Simulation summary

formula	space group	case	functional	average volume per atom [Å^3/atom]	measured
ScHSSe	Cmc2₁	+1% biaxial strain parallel to (010)	r²SCAN+D3(BJ)	21.8	-
Cd₂Rh₃Ba	P6/mmm	-	PET-OMAD-S (machine-learned potential)	19.9	-
PbSnSeTe	P4/nmm	-0.75% biaxial strain parallel to (001)	r²SCAN+rVV10	30.0	-
Mg2Cd5S5Se2	R3m	-	PET-OMAD-S (machine-learned potential)	19.8	-
Rh₃Ta₂Y₂	R-3m	-	r²SCAN	21.0	-
SnPo	F-43m	-	PET-MAD-S 1.6 (machine-learned potential)	47.7	-
dicalcium ruthenate	Cmce	P = 8 GPa	MACE-MPA-0 (machine-learned potential)	12.1	Ca2RuO4 (Pbca) at ambient pressure: volume = 12.69 Å³/atom (diffraction)
C₇H₆FN₃O₄S₂	P1	-	rVV10	11.1	-
MgCdSe2	Amm2	+1% biaxial strain in the (100) plane	SOGGA	28.2	-
CdHg3Zn3Se7	R3m	-	LDA+U	25.0	-
Zn₁₀PtNi	Imm2	-	PET-OMat-S (machine-learned potential)	14.1	-
SnLa₂SrO₆	R-3	-	SCAN	15.6	-
AgSc₂CSn	P4/mmm	-	MACE-MPA-0 (machine-learned potential)	18.0	-
C₂H₁₂F₆N₆Ti	C2/m	P = 2 GPa	PET-OMat-S+D3(BJ) (machine-learned potential)	8.9	-
Ta2Ag	Fmmm	-	r²SCAN	17.7	-
Cu₅CoPt₄	C2/m	-	EAM (force field)	12.4	-